DFT results

Q: What does PBEsol give for CaPbCrNbO6 (space group F-43m)?
A: The net spin moment is 0.30 μB per atom.

Task: estimate the r2SCAN result for LiMgFeF6 (space group P-31c).
Answer: net spin moment 0.56 μB per atom

Q: What does LDA give for FeSbS4 (space group Cm) (+4.5% shear strain between [010] and [001])?
A: The net spin moment is 0.00 μB per atom.

Task: estimate the BLYP result for Hf2WVO8 (space group Cmmm) (+2% biaxial strain in the (100) plane).
Answer: net spin moment 0.25 μB per atom

Task: estimate the PBEsol result for MnCo3 (space group C2/m).
Answer: net spin moment 1.42 μB per atom
Measurements on Co0.75Mn0.25 (alloy, Fm-3m) find a saturation moment per atom of 0.5 μB (magnetisation).

Task: estimate the PBE+U result for La2NiVO6 (space group P21/c).
Answer: net spin moment 0.30 μB per atom

Q: What does LDA give for TiCo2Al (space group P4/mmm) (-1.5% uniaxial strain along [001])?
A: The net spin moment is 0.07 μB per atom.
Experiment gives unstrained TiCo2Al (Fm-3m) a saturation moment per atom of 0.185 μB.

Task: estimate the PBEsol result for MnB2 (space group P6/mmm) (+2.25% biaxial strain in (0001), no Poisson relaxation).
Answer: net spin moment 0.00 μB per atom
In experiments on unstrained MnB2 (AlB2 type, P6/mmm), the saturation moment per atom is 0.0633 μB.

Task: estimate the PBE+U result for PbMnF5 (space group C2/c).
Answer: net spin moment 0.00 μB per atom

Q: What does PBE give for MnNiP (space group P-62m) (-1.6% biaxial strain in the (11-20) plane)?
A: The net spin moment is 0.77 μB per atom.

Q: What does PBEsol give for Fe3AlH (space group Pm-3m) (-2.4% [110] uniaxial strain)?
A: The net spin moment is 1.22 μB per atom.

Q: What does PBEsol give for AgCuCoSn (space group F-43m) (on the lattice of AgCuAuSn)?
A: The net spin moment is 0.30 μB per atom.

Q: What does PBE+U give for Ni2VTeO6 (space group R3)?
A: The net spin moment is 0.10 μB per atom.

Task: estimate the r2SCAN result for BaFe2TiO6 (space group R3) ([0001] axis strained by +2%, remaining dimensions unchanged).
Answer: net spin moment 0.00 μB per atom

Q: What does PBE give for Sr2Fe2OS2F2 (space group I4/mmm)?
A: The net spin moment is 0.87 μB per atom.

Q: What does PBE give for Ti4FeIr2Cu (space group R-3m)?
A: The net spin moment is 0.07 μB per atom.